Compound & Space group & System & Functional & Remark & Result & expt. \\
\hline
MoTe2 & - & sheet, +0.5% biaxial strain in its plane & DFT-PBEsol & - & EA 3.80 eV & - \\
Al4 N1 P3 & R3m & on the lattice of Ga4NP3 & BLYP & - & calculated smallest direct gap 0.517 eV & - \\
Sc2InGaSiO8 & Cm & - & DFT-PBEsol & - & V/N 11.3 A^3/atom & - \\
Ru3 Ta1 & Pm$\bar{3}$m & +1.5% uniaxial strain along [110] & DFT (r2SCAN) & - & density of states within about 0.2 eV of the Fermi energy 1.071 states/eV per atom; average Fermi velocity 4.970 10⁵ m/s & - \\
C1 Ge3 Pb1 Si3 & R3m & at 1.5 GPa & DFT (r2SCAN) & - & V/N 19.7 A^3/atom & - \\
HfSi7C8 & Pm & - & GFN1-xTB (tight binding) & - & V/N 11.8 A^3/atom & - \\
Al2 B2 N3 Sb1 & Cm & - & DFT (LDA) & - & formation enthalpy -0.81 eV per atom & - \\
Nb1 Se2 & - & freestanding sheet & DFT-PBE & - & work function 5.54 eV & - \\
Br1 Cu1 & - & freestanding sheet & DFT-PBEsol & - & average nearest-neighbour interatomic distance 2.453 Å; thickness d from the bottommost to the topmost atom 3.588 Å; unit-cell parameter a 3.862 Å; mean distance d$_{avg}$ of the 4 nearest atoms from the Br site 2.490 Å & - \\
tetragonal GeS2 & I-42d & - & PBE+D3(BJ) & - & unit-cell parameter a 5.437 Å; c-axis lattice parameter 9.295 Å; calculated density 3.306 g/cc; average nearest-neighbour interatomic distance 2.238 Å; minimum Ge–neighbor distance d$_{min}$ 2.238 Å & a = 5.48, c = 9.14 Å (II); GeS2 (phase not stated): density 3.01 g/cm³ \\
S5 Se1 Sn4 Te2 & Cm & +4.5% biaxial strain in the (010) plane & DFT-PBE & - & V/N 29.6 A^3/atom & - \\
S3 Se1 Ti1 W1 & P3m1 & - & r²SCAN+D3(BJ) & - & formation enthalpy -1.10 eV per atom & - \\
O6 Sr2 Ti1 Zr1 & I4/m & -1.5% biaxial strain in the (110) plane & DFT-PBE & - & V/N 12.9 A^3/atom & - \\
Co3 Fe4 Ni1 & Pmm2 & - & DFT-PBEsol & - & density of states within about 0.2 eV of the Fermi energy 1.096 states/eV per atom; spin polarization around the Fermi energy -43.97 %; largest local magnetic moment (spin contribution) 2.521 μ_B & - \\
Ge1 Si1 & R3m & - & DFT-PBEsol & - & V/N 21.3 A^3/atom & - \\
B2 Ca2 Fe1 O6 & P2$_{1}$/c & - & DFT (r2SCAN) & - & net magnetization 0.00 μB/atom & - \\
willemite-II Si3N4 & I-43d & -3% biaxial strain in the (110) plane & DFT-PBEsol & - & lowest zone-center optical phonon frequency (negative if imaginary) 263.0 1/cm; average high-frequency dielectric constant 4.696; orientationally averaged refractive index in the long-wavelength limit 2.167 & unstrained Si3N4 (amorphous): electronic permittivity 3.8, refractive index 2 (transparent range) \\
LiCaGaF6 & P-31c & - & DFT-PBE & without LO-TO splitting & highest-frequency Γ mode without LO–TO splitting 550 1/cm & - \\
O5 Ta1 V1 & Pm & - & DFT (LDA) & - & minimum distance from O to its nearest neighbors 1.676 Å; longest O–X distance (X = first-shell neighbor) 2.090 Å & - \\
GeSi3C6 & R3m & at 4 GPa & DFT (r2SCAN) & - & density of states within about 0.2 eV of the Fermi energy 0.190 states/eV per atom & - \\
Pb2TiNbO6 & P4/mmm & - & AM05 & - & DOS at the Fermi level 0.252 states/eV per atom & - \\
Ga4 S1 Se2 Te1 & P3m1 & - & PBE+D3(BJ) & - & average nearest-neighbour interatomic distance 2.466 Å; unit-cell parameter a 3.809 Å; c-axis lattice parameter 15.97 Å; mean distance d$_{avg}$ of the 4 nearest atoms from the Ga site 2.485 Å & - \\
Ge5 Pb3 S3 Se5 & - & freestanding sheet, on the lattice of Sn3Ge5S3Se5 & DFT-PBE & - & direction-averaged hole mass m$_{h}$ (harmonic mean) 0.288 mₑ & - \\
Cd4 S1 Se1 Te2 & P3m1 & -1% uniaxial strain along [0001] & GW (G0W0@PBE) & - & calculated E$_{gap}$ 0.77 eV & - \\
Al3 B1 N6 Sc2 & Cm & - & DFT (LDA) & - & direction-averaged hole mass m$_{h}$ (harmonic mean) 3.625 mₑ & - \\
Ge3 O7 Zn1 & C2 & - & DFT (r2SCAN) & - & formation enthalpy -1.77 eV per atom & - \\
B2 Co1 Pd3 & Fmm2 & - & DFT-PBE & - & calculated density 9.845 g/cc; average nearest-neighbour interatomic distance 2.277 Å; unit-cell parameter a 4.706 Å; lattice constant b 7.595 Å; c-axis lattice parameter 7.546 Å; mean distance d$_{avg}$ of the 15 nearest atoms from the Pd site 2.686 Å & - \\
Cu2O & Pn-3m & -1.2% biaxial strain in the (111) plane & DFT-PBEsol & - & V/N 12.8 A^3/atom & unstrained Cu2O (Pn-3m): volume 12.96 Å³/atom (diffraction) \\
Bi1 Ca1 F1 Hg1 & P4/nmm & - & PET-MAD-S 1.6 (machine-learned potential) & doubtful: it relaxed to a cell whose proportions differ from the given one's by over 8% & V/N 23.8 A^3/atom & - \\
Na1 S4 V2 & P2/m & - & DFT-PBE & - & density of states within about 0.2 eV of the Fermi energy 0.607 states/eV per atom; spin polarization around the Fermi energy -9.06 %; largest local magnetic moment (spin contribution) 0.872 μ_B & - \\
bct Sn & I4/mmm & - & PET-OMat-S (machine-learned potential) & - & elastic tensor component C$_{11}$ 52.19 GPa; elastic tensor component C$_{12}$ 57.69 GPa; elastic tensor component C$_{13}$ 34.92 GPa; elastic tensor component C$_{33}$ 57.14 GPa; elastic tensor component C$_{44}$ 6.18 GPa & - \\
Ge1 Ir4 Si1 & R$\bar{3}$m & - & DFT (r2SCAN) & - & formation enthalpy -0.29 eV per atom & - \\